## Li₂BiNbO₆(11-20) surface (R-3, rhombohedral), 5.3 Å slab
BLYP results
ionization potential (IP): 6.48 eV

## GeSb2STe3, sheet
vdW-DF-C09 results
remark: doubtful
ionization potential (IP): 4.47 eV

## ZrNi₅ (F-43m, cubic), neutral vacancy on the nickel sublattice (V_{Ni}) (6-fold site), 24-site supercell
optB88-vdW results
net spin magnetisation per cell: 0.004 μB
largest on-site spin moment: 0.002 μB

## Pb₄Sn₂S₄TeSe (Amm2, orthorhombic)
PET-OMat-S (machine-learned potential) results
remark: doubtful: the cell and its end members may not have kept one structure
ΔE_mix vs. I4mm Pb₂SnS₂Te and I4mm Pb₂SnS₂Se: 8.502 meV per atom

## fcc Cu(111) surface, 8.4 Å slab
revPBE results
computed bandgap energy: 0.00 eV
observed: bulk Cu (Fm-3m): band gap = 0 eV (a metal, no gap)

## Ti2Sn2S4TeSe3, sheet
r²SCAN+D3(BJ)-ATM results
density of states N(E) averaged over approximately EF ± 0.4 eV: 0.248 states/eV per atom
alloy formation energy referenced to the corresponding TiSnS₂Se₂ and TiSnS₂Te₂ sheets: 3.676 meV per atom

## FeCoPd(100) surface (I4mm, tetragonal), 7.0 Å slab
DFT-PBE results
computed bandgap energy: 0.00 eV

## Bi₄Sb₄Se₆Te₅S (Pm, monoclinic)
PBEsol+D3 results
remark: doubtful
hole eff. mass (directional harmonic avg.): 0.154 m_e

## CdZnO2 (P3m1), (11-20) surface, 5.2 Å film
PBE+D3(BJ) results
EA: 4.70 eV

## In5GaP3Sb3 (Pm)
DFT-PBEsol results
volumetric mass density: 5.292 g/cm3
mean nearest-neighbour (NN) spacing: 2.587 angstrom
lattice constant a: 7.536 angstrom
unit-cell edge length b: 4.314 angstrom
c: 10.64 angstrom
conventional-cell β: 90.14 °

## Hf₂TiC₃(010) surface (Cmmm, orthorhombic), 20.3 Å slab
DFT-PBEsol results
surface energy γ: 1.93 J/m2

## MoGe2 (Pnma), (100) surface, 6.3 Å film
DFT-PBEsol results
density of states N(E) averaged over approximately EF ± 0.2 eV: 0.650 states/eV per atom

## wurtzite GaAs(10-10) surface (P6₃mc, hexagonal), 13.7 Å slab
DFT-r2SCAN results
mean nearest-neighbour (NN) spacing: 2.424 angstrom
slab thickness d between the centres of the outermost atoms: 12.03 angstrom
minimum distance between any two atoms: 2.355 angstrom

## cubic AlF₃, neutral vacancy on the fluorine sublattice (V_{F}), 32-site supercell
DFT-PBE results
avg. 1NN radial relaxation around the defect (+ outward, − inward): -0.021 angstrom
maximum change in position of a host atom: 0.033 angstrom

## SnGeSi₄O₁₂ (C2, monoclinic)
mBJ results
hole eff. mass (directional harmonic avg.): 4.275 m_e

## CaHgP (P-62m, hexagonal)
DFT-r2SCAN results
density of states N(E) averaged over approximately EF ± 0.4 eV: 0.348 states/eV per atom

## face-centered cubic Sn(311) surface, 8.6 Å slab
CHGNet 0.3.0 (machine-learned potential) results
remark: doubtful: the cells may differ in a second way, such as a distortion that only some of them made, so their differences needn't come from the stated change
surface energy γ: 0.15 J/m2
observed: Sn (I41/amd): mean surface energy = 0.685 J/m² (solid-vapour, at the melting point)

## TaVP₂O₁₀ (Cm, monoclinic)
DFT-PBEsol results
remark: doubtful
hole eff. mass (directional harmonic avg.): 2.166 m_e

## GaAlO₃ (Cm, monoclinic), neutral vacancy on the gallium sublattice (V_{Ga}) (6-fold site), 30-site supercell
DFT-PBE results
net spin magnetisation per cell: 3 μB
largest on-site spin moment: 0.421 μB

## Au₃Cd (Pm-3m, cubic), neutral vacancy on the cadmium sublattice (V_{Cd}), 32-site supercell
DFT-PBE results
avg. 1NN radial relaxation around the defect (+ outward, − inward): -0.061 angstrom
maximum change in position of a host atom: 0.061 angstrom

## rutile ZnF₂(110) surface, 6.8 Å slab
PBE+D3(BJ) results
remark: doubtful: it includes the strain energy of another functional's geometry
surface energy γ: 0.51 J/m2

## MgSiN₂(11-20) surface (P3m1, trigonal), 9.3 Å slab
DFT-r2SCAN results
remark: doubtful: it includes the strain energy of another functional's geometry
surface energy γ: 0.99 J/m2

## MgZn₂S₂Se (F222, orthorhombic)
PET-OMat-S (machine-learned potential) results
mean atomic volume: 22.3 Å^3/atom

## phenacite-type Ge₃N₄(0001) surface, 4.7 Å slab
HSE06@PBE results
computed bandgap energy: 1.25 eV

## wurtzite MgTe(10-10) surface (P6₃mc, hexagonal), 7.9 Å slab
DFT-r2SCAN results
EA: 2.98 eV

## TiRuNiAl (P4mm, tetragonal)
DFT (LDA) results
remark: doubtful: it includes the strain energy of another functional's geometry
formation energy from the elements: -0.67 eV/atom

## Ta₄InTe₄Se₄ (F-43m, cubic)
DFT-PBE results
formation energy from the elements: -0.55 eV/atom

## GeSiN₂O(001) surface (P2₁, monoclinic), 14.4 Å slab
DFT-PBEsol results
mean nearest-neighbour (NN) spacing: 1.700 angstrom
slab thickness d between the centres of the outermost atoms: 12.76 angstrom
minimum distance between any two atoms: 1.635 angstrom

## TaSSe (P2₁/m, monoclinic), sheet, 1L nanosheet
PBE+D3(BJ) results
E_vac − EF: 4.85 eV

## W₂MoS₆ (Cm, monoclinic), sheet, 1L nanosheet
HSE06@PBE results
computed min. direct gap: 2.442 eV

## Ti₂CS MAX phase, neutral carbon interstitial (Cᵢ), 32-atom supercell, referenced to the pure elements
SevenNet-l3i5 (machine-learned potential) results
formation energy: 2.74 eV

## GeBiSbTe4 (R3m), neutral Te-on-Ge antisite, 28-atom cell, from the pure elements
rev-vdW-DF2 results
formation energy: 0.95 eV